DFT results

formula; space group; case; functional; remark; result; observed
N2OBr; R-3m; -; rev-vdW-DF2; -; computed band gap 0.00 eV; -
antifluorite Li2Se; Fm-3m; -; DFT (PBE); -; B0 34 GPa; -
Pt2TiS2Se4; -; 2D sheet, uniaxially strained by +2% along a shortest lattice vector, transverse dimensions unchanged; SCAN; doubtful; electron affinity χ 4.93 eV; -
ordered In0.5Ga0.5P; P3m1; (10-10) plane strained biaxially by -0.75%; DFT (PBEsol); -; volume 22.8 Å³/atom; -
NaH; Fm-3m; -; DFT (PBEsol); -; ΔHf -0.22 eV atom⁻¹; formation enthalpy = -14 kcal/mol (298 K)
SnScGeSbSe5; P3m1; (0001) plane strained biaxially by +1%; rVV10; -; "cell parameter a 4.115 Å; unit-cell parameter c 16.29 Å; density 5.236 g/cm^3; mean nearest-neighbour distance 2.829 Å; distance from germanium to the closest atom in its first coordination shell 2.819 Å; longest Ge–X distance (X = first-shell neighbor) 2.978 Å"; -
TlBr; -; sheet; DFT (r2SCAN); -; electron affinity χ 2.29 eV; -
alpha-Si3N4; P31c; -; GFN1-xTB (tight binding); -; effective mass of electrons 0.88 m0; Si3N4 (amorphous): electron mass = 0.5 m_e (film, approximate value)
CdZnTe2; R3m; -2.25% biaxial strain in the (0001) plane, other dimensions held; MACE-MPA-0 (machine-learned potential); -; "strain energy 10.14 meV/atom; avg. in-plane stress (+ = tension) -2.290 GPa"; -
defect chalcopyrite CdAl2Te4; I-4; -; HSE06@PBE; -; computed minimum direct energy gap 2.303 eV; -
Ga2SbAsSe3Te3; -; 2D sheet; DFT (PBEsol); -; ΔHf -0.17 eV atom⁻¹; -
Bi3Sb; Pm; +1.5% uniaxial strain parallel to [001]; DFT (PBEsol); -; "cell parameter a 4.631 Å; unit-cell edge length b 4.465 Å; unit-cell parameter c 6.558 Å; density 9.185 g/cm^3; mean nearest-neighbour distance 3.011 Å; distance from antimony to the closest atom in its first coordination shell 2.983 Å"; -
L10 FeNi; P4/mmm; at 1.5 GPa; DFT (PBEsol); -; "density of electronic states g(E) within roughly 0.2 eV on either side of the Fermi level 0.629 states/eV per atom; Fermi velocity averaged over the Fermi surface 4.511 10⁵ m/s; spin polarisation near the Fermi level -29.27 %; largest atomic spin magnetic moment 2.554 μ_B"; Fe0.5Ni0.5 (alloy, Fm-3m) at ambient pressure: ordered moment = 2.54 μB (single crystal, for Fe, 300 K, disordered, neutron scattering)
SiO2; P41212; at 6 GPa; PET-OMAD-S (machine-learned potential); -; volume 11.4 Å³/atom; SiO2 (P3221) at ambient pressure: volume = 12.58 Å³/atom (298 K, diffraction)
MnGe3S2Se2; Imm2; (001) plane strained biaxially by +3%, remaining dimensions unchanged; DFT (PBE); -; computed band gap 0.00 eV; -
ordered Hg0.5Zn0.5Se; R3m; (11-20) plane strained biaxially by +2.4%; Stillinger-Weber (force field); -; volume 26.0 Å³/atom; -
Sn2CdMgO4; Pm; in the MgCdZn2O4 lattice; DFT (r2SCAN); -; density of electronic states g(E) within roughly 0.2 eV on either side of the Fermi level 0.175 states/eV per atom; -
ordered Ga0.5Al0.5N; P3m1; -1.5% uniaxial strain parallel to [0001]; HSE06@PBE; -; computed band gap 4.08 eV; -
Cu4AgPt; Pm; -; DFT (PBEsol); -; volume 12.9 Å³/atom; -
ordered Zr0.5Hf0.5O2; P-4m2; at 9 GPa; DFT (PBE); doubtful; hole eff. mass (directional harmonic avg.) 1.201 m0; -
CsCl-type CsBr; Pm-3m; -; DFT (PBEsol); without LO-TO splitting; highest phonon wavenumber at q = 0 (without LO–TO splitting) 69 cm^-1; highest zone-centre phonon = 76.39 cm⁻¹ (measured phonon dispersion)
SiGe; R-3m; +0.5% uniaxial strain along [0001]; revPBE; -; effective mass of electrons 0.20 m0; -
LaIr2Si2; P4/nmm; -1% uniaxial strain along [001]; DFT (PBEsol); -; volume 17.2 Å³/atom; unstrained LaIr2Si2 (I4/mmm): volume = 17.18 Å³/atom (diffraction)
Li4Fe4As3Bi; P4mm; ↑↓↑↓ spin stacking of (100) planes; DFT (PBEsol); -; magnetic moment per atom 0.00 μB/atom; -